Simulation summary

| Crystal | Symmetry | Case | expt. | Functional | Remark | Calculated widest gap near the Fermi level [eV] | Calculated gap between filled and empty levels [eV] |
|---|---|---|---|---|---|---|---|
| diamond cubic Si | - | bismuth substitutional (Bi_Si), substituted fraction x = 1/54 | undoped Si (Fd-3m): band gap 1.1 eV (bulk) | RPBE | - | 0.574 | 0.000 |
| Ba2SrTi3O9 | Amm2 | - | - | rSCAN | - | 2.444 | 2.444 |
| LaYGeO₅ | Pc | - | - | GGA-PBE | - | 3.842 | 3.842 |
| MgZn₃O₄ | P3m1 | neutral vacant zinc site (Va_Zn) (site 2 of 3), supercell size: 32 atoms | Mg0.25Zn0.75O (alloy, wurtzite, P63mc): band gap 3.8 eV (film, 300 K, optical absorption) | GGA-PBEsol | doubtful: the moment doesn't fit the electron count, so bands are partly filled on this k-mesh | 1.274 | 0.000 |